First-principles data

L10 AuAg by SevenNet-l3i5 (machine-learned potential) → minimum optical phonon frequency ω_min at the Γ point (imaginary modes negative) 92.45 cm-1
orthorhombic lithium thiogallate in Pmmm by GGA-PBEsol → minimum optical phonon frequency ω_min at the Γ point (imaginary modes negative) -159.6 cm-1
Sr2HfSnO6 in Fm-3m, at 2 GPa by GGA-PBE → minimum optical phonon frequency ω_min at the Γ point (imaginary modes negative) -164.9 cm-1
platinum disulfide, 2D sheet by r²SCAN → minimum optical phonon frequency ω_min at the Γ point (imaginary modes negative) 297.2 cm-1
cubic In₂Cu in Fm3̄m, uniaxial strain ∥ [001]: +1.6% by LDA → minimum optical phonon frequency ω_min at the Γ point (imaginary modes negative) 117.5 cm-1
tetragonal Co₂Mn in I4/mcm by PET-OMat-S (machine-learned potential) → minimum optical phonon frequency ω_min at the Γ point (imaginary modes negative) 50.37 cm-1
tetragonal tungsten disilicide in I4/mmm, uniaxial strain ∥ [001]: -1.2% by GGA-PBE → minimum optical phonon frequency ω_min at the Γ point (imaginary modes negative) 253.5 cm-1
tetragonal BiCuSeO in P4/nmm by PET-OMat-S (machine-learned potential) → minimum optical phonon frequency ω_min at the Γ point (imaginary modes negative) 44.84 cm-1
hcp titanium by PET-OMAD-S (machine-learned potential) → minimum optical phonon frequency ω_min at the Γ point (imaginary modes negative) 134.7 cm-1
Na2Mn3TaO8 in R-3m by MACE-MPA-0 (machine-learned potential) (remark: not the ground state) → minimum optical phonon frequency ω_min at the Γ point (imaginary modes negative) -321.9 cm-1
trigonal InGaAl₄N₆ in P3m1 by MACE-MPA-0+D3(BJ) (machine-learned potential) → minimum optical phonon frequency ω_min at the Γ point (imaginary modes negative) 69.89 cm-1
monoclinic CdZn₃S₃Se in Cm, +0.8% (001) biaxial strain by GGA-PBE → minimum optical phonon frequency ω_min at the Γ point (imaginary modes negative) 52.91 cm-1, mean clamped-ion dielectric constant 6.269, mean long-wavelength refractive index 2.504
löllingite-type ruthenium diarsenide, at 4 gigapascals by GGA-PBEsol → minimum optical phonon frequency ω_min at the Γ point (imaginary modes negative) 130.4 cm-1
tetragonal strontium carbide, uniaxial strain ∥ [110]: +3%, transverse dimensions constant by GGA-PBEsol → minimum optical phonon frequency ω_min at the Γ point (imaginary modes negative) 160.8 cm-1
Ga2CS in R3m by PET-OMat-S (machine-learned potential) → minimum optical phonon frequency ω_min at the Γ point (imaginary modes negative) 97.18 cm-1
InF3 in P-3m1, on the lattice of LuF3 by GGA-PBEsol → minimum optical phonon frequency ω_min at the Γ point (imaginary modes negative) 146.9 cm-1, mean clamped-ion dielectric constant 2.713
NiSi in Pmmn by r²SCAN → minimum optical phonon frequency ω_min at the Γ point (imaginary modes negative) 183.7 cm-1
2H-gold, -0.8% (112̄0) biaxial strain by EAM (force field) → minimum optical phonon frequency ω_min at the Γ point (imaginary modes negative) 49.45 cm-1
HfVO4 in Pmn21 by CHGNet 0.3.0 (machine-learned potential) → minimum optical phonon frequency ω_min at the Γ point (imaginary modes negative) 35.28 cm-1
rhombohedral potassium lutetium sulfide in R3̄m by r²SCAN → minimum optical phonon frequency ω_min at the Γ point (imaginary modes negative) 100.6 cm-1, mean clamped-ion dielectric constant 4.530, mean long-wavelength refractive index 2.128, linear birefringence (e-ray index minus o-ray index) -0.257
tetragonal Pt₂NCl in P4̄m2, +1.6% (001) biaxial strain by PET-OMat-S (machine-learned potential) → minimum optical phonon frequency ω_min at the Γ point (imaginary modes negative) 99.64 cm-1
In4P3As in Amm2 by GFN1-xTB (tight binding) → minimum optical phonon frequency ω_min at the Γ point (imaginary modes negative) 29.03 cm-1
tetragonal YLuAl₂O₆ in I4̄2m by MACE-MPA-0 (machine-learned potential) → minimum optical phonon frequency ω_min at the Γ point (imaginary modes negative) -196.0 cm-1
Sr2TiBiO6 in P4/mmm by MACE-MPA-0 (machine-learned potential) → minimum optical phonon frequency ω_min at the Γ point (imaginary modes negative) -263.5 cm-1
tetragonal Sc₃InAl₂N₆ in P4mm, +0.8% (001) biaxial strain by PET-MAD-S 1.6 (machine-learned potential) → minimum optical phonon frequency ω_min at the Γ point (imaginary modes negative) -163.0 cm-1
H2HgSnO4 in Pmc21 by MACE-MPA-0 (machine-learned potential) → minimum optical phonon frequency ω_min at the Γ point (imaginary modes negative) 10.04 cm-1
Cd4S3Se in Pm by r²SCAN → minimum optical phonon frequency ω_min at the Γ point (imaginary modes negative) 36.27 cm-1, mean clamped-ion dielectric constant 5.771, mean long-wavelength refractive index 2.402 [experiment: CdSe0.25S0.75 (alloy, P63mc): refractive index 2.32 (film, transmission)]
rhombohedral MgZnSe₂ in R3m by LDA → minimum optical phonon frequency ω_min at the Γ point (imaginary modes negative) 51.26 cm-1
rhombohedral barium titanate, uniaxial strain ∥ [0001]: -1.5% by r²SCAN → minimum optical phonon frequency ω_min at the Γ point (imaginary modes negative) 170.0 cm-1, mean clamped-ion dielectric constant 5.377, mean long-wavelength refractive index 2.319, linear birefringence (e-ray index minus o-ray index) -0.102 [experiment: BaTiO3 (phase not stated): size of the birefringence 0.061 (single crystal, at 546 nm, melt-grown, ferroelectric phase); unstrained BaTiO3 (P4mm): electronic permittivity 5.8 (from n squared); unstrained BaTiO3 (perovskite): refractive index 2.4 (single crystal, n0)]
orthorhombic ZnSnPSb in I2₁2₁2₁ by MACE-MPA-0+D3(BJ) (machine-learned potential) → minimum optical phonon frequency ω_min at the Γ point (imaginary modes negative) 50.06 cm-1
gallium(II) sulfide, 2D sheet, biaxial in-plane strain ε = +3.6% by GGA-PBE → minimum optical phonon frequency ω_min at the Γ point (imaginary modes negative) 67.86 cm-1
tin selenide, 2D sheet by GGA-PBEsol → minimum optical phonon frequency ω_min at the Γ point (imaginary modes negative) 26.71 cm-1